DFT results

According to optB88-vdW, HgF in I4/mmm has an enthalpy of formation of -1.27 eV/atom. As measured, HgF (I4/mmm) has a formation enthalpy of -485 kJ/mol for Hg2F2.

At the optB88-vdW level, eta-AuSn₄ in Ccce, orthorhombic shows an enthalpy of formation of -0.07 eV/atom. Experimentally, AuSn4 (phase not stated) has a formation enthalpy of -0.0802 eV/atom (298.15 K).

At the GGA-PBE level, spinel ZnSc₂S₄ shows an enthalpy of formation of -1.60 eV/atom.

According to r²SCAN, Ag2 I4 Mo1 O14 in C2/c, monoclinic has an enthalpy of formation of -0.63 eV/atom.

According to BLYP, C15 ZrV₂ has an enthalpy of formation of 0.03 eV/atom.

According to vdW-DF-cx, Te3 Y1 in Cmcm, orthorhombic has an enthalpy of formation of -0.97 eV/atom.

According to r²SCAN+D4, β-Ti₃Au in Pm-3n, cubic has an enthalpy of formation of -0.39 eV/atom.

At the r²SCAN level, N5 Ta3 in Cmcm, orthorhombic shows an enthalpy of formation of -1.27 eV/atom. When N5 Ta3 (Cmcm) is measured, the formation enthalpy is -849.8 kJ/mol (powder, high-temperature oxide melt drop solution calorimetry).

At the vdW-DF-cx level, RuO2 in P42/mnm shows an enthalpy of formation of -1.13 eV/atom. Measurements on it find a formation enthalpy of -72.8 kcal/mol (298 K).

According to r²SCAN, LiGaSe2 in Pna21 has an enthalpy of formation of -1.06 eV/atom.

At the BEEF-vdW level, calcite-type VBO3 in R-3c shows an enthalpy of formation of -2.33 eV/atom.

At the r²SCAN0 level, I4 Se1 Tl6 in P4/mnc, tetragonal shows an enthalpy of formation of -0.75 eV/atom. Experimentally, it has a formation enthalpy of -609.7 kJ/mol (298 K, EMF).

According to r²SCAN, Na2 O3 Si1 in Cmc2₁, orthorhombic has an enthalpy of formation of -2.56 eV/atom. In the lab, it shows a formation enthalpy of -1528 kJ/mol (298.16 K, crystalline).

According to r²SCANh, Cl3 Ta1 in C2/m, monoclinic has an enthalpy of formation of -1.46 eV/atom. When Cl3 Ta1 (phase not stated) is measured, the formation enthalpy is -130.5 kcal/mol (298 K).

At the r²SCAN-L level, monoclinic GeP shows an enthalpy of formation of -0.03 eV/atom. When it is measured, the formation enthalpy is -21 kJ/mol (298.15 K).

At the GGA-PBE level, triclinic CuWO4 in P-1 shows an enthalpy of formation of -1.59 eV/atom. Experimentally, it has a formation enthalpy of -1105 kJ/mol (298 K).

According to HSEsol, Bi7O5F11 in C2 has an enthalpy of formation of -2.07 eV/atom.

At the RPBE level, CaV2O6 in C2/m (remark: it relaxed far from the starting structure) shows an enthalpy of formation of -2.52 eV/atom. Experiment gives CaV2O6 (C2/m) a formation enthalpy of -2329 kJ/mol, or -2.682 eV/atom (298 K, Kubaschewski's thermochemical tables).

At the RPBE level, L12-ordered Mn₃Ir shows an enthalpy of formation of -0.23 eV/atom.

At the HSE level, wurtzite BeO in P63mc shows an enthalpy of formation of -2.87 eV/atom. Experiment gives it a formation enthalpy of -609.6 kJ/mol (wurtzite, 298 K).

According to r²SCAN, rhombohedral KIO₃ has an enthalpy of formation of -0.99 eV/atom. In experiments on KIO3 (P1), the formation enthalpy is -501.4 kJ/mol (298 K).

At the revPBE+D3 level, Cs1 La1 O12 P4 in P2₁, monoclinic shows an enthalpy of formation of -2.38 eV/atom.

At the r²SCAN+D3 level, Rh2 Sn1 V1 in I4/mmm, tetragonal shows an enthalpy of formation of -0.51 eV/atom.

At the revTPSS level, Cr3C2 in Pnma shows an enthalpy of formation of -0.18 eV/atom. Experiment gives it a formation enthalpy of -85.4 kJ/mol (298 K).